PET-OMat-S (machine-learned potential) predicts that KAlSiO4 [P31c] (-3% biaxial strain in the (0001) plane) has an atomic volume of 14.2 Å^3/atom. As measured, unstrained KAlSiO4 (P31c) has a volume of 14.32 Å³/atom (diffraction).
PBEsol predicts that ScGe2NbO6 [Amm2, #38] (-2% (001) biaxial strain) has an atomic volume of 13.1 Å^3/atom.
PBEsol predicts that zinc-blende GaSb [F-43m, #216] (uniaxial [111] strain of +2%) has an atomic volume of 28.9 Å^3/atom.
PBE gives Pd3In3Sn2 [R3m] (at 6 GPa) an atomic volume of 20.7 Å^3/atom.
PBEsol gives TaNbO5 [P2/m, #10] (-1.5% (001) biaxial strain) an atomic volume of 13.6 Å^3/atom.
LDA predicts that Ni3Sb [Pm-3m, #221] has an atomic volume of 12.0 Å^3/atom. When Ni3Sb (Pmmn) is measured, the volume is 13.02 Å³/atom (diffraction).
r2SCAN gives Pb2Se2VO8Cl [P2_1, #4] an atomic volume of 15.8 Å^3/atom. Experimentally, it has a volume of 15.75 Å³/atom (293 K, diffraction).
GFN1-xTB (tight binding) predicts that W3MoS8 [Imm2, #44] has an atomic volume of 17.2 Å^3/atom.